compound; space group; case; method; result; measured
Na2ZnSiSe4; I-42m, No. 121; -; r2SCAN; CBM effective mass 0.41 m0; -
C4N6; Cmce, No. 64; at 6 GPa; rVV10; average volume per atom 10.8 Å3/atom; C4N6 (Cmce) at ambient pressure: volume = 14.21 Å³/atom (150 K, diffraction)
YMoO4; C2/c, No. 15; -; HSE06; average volume per atom 12.1 Å3/atom; -
Nb2MoRu9; P-3m1, No. 164; -; mBEEF; average volume per atom 14.1 Å3/atom; -